- NiAuTe2 (space group P-3m1, No. 164), no spin: DFT-r2SCAN V/N 21.5 A^3/atom
- Sr3PbMn4O12 (space group Im-3m): r2SCAN+U V/N 11.0 A^3/atom
- BaSc2Se4 (space group Cmcm): DFT-r2SCAN bulk modulus K 60 GPa
- KSc(SO4)2 (space group P-3m1, No. 164): PBE0 calculated energy band gap 6.97 eV
- HgBrCl (space group Pnma, No. 62): r2SCAN+rVV10 V/N 28.9 A^3/atom
- RbCuCl3 (space group I4/mcm, No. 140): DFT-r2SCAN V/N 24.6 A^3/atom; vs experimental value: RbCuCl3 (Pbcn): volume 25.63 Å³/atom (diffraction)
- Ge2SeS (space group Pmn21, No. 31): DFT-HSE06 calculated Eg^dir 1.61 eV; vs experimental value: Ge2SeS (alloy, Pnma): smallest direct gap 1.38 eV (polarised absorption and photoreflectance)
- Cs2MgScCl6 (space group P-6m2): r2SCAN+rVV10 formation energy -2.35 eV/atom
- Ba2LuUO6 (space group P21/c, No. 14): DFT-PBE magnetic moment 0.10 μ_B/atom
- Cs2Fe2O(AsO4)2 (space group P-3m1, No. 164): r2SCAN+U V/N 16.5 A^3/atom
- Os2Ta8V2O7 (space group Cmmm, No. 65): DFT-PBE mass density 13.75 g cm⁻³, formation energy with respect to competing phases 115 meV/atom, energy of cohesion 7.52 eV/atom, density of states at the Fermi level 0.37 per eV per atom
- BaLaCuGaO5 (space group Fmm2, No. 42): DFT-r2SCAN mass density 6.64 g cm⁻³, energy of cohesion 5.35 eV/atom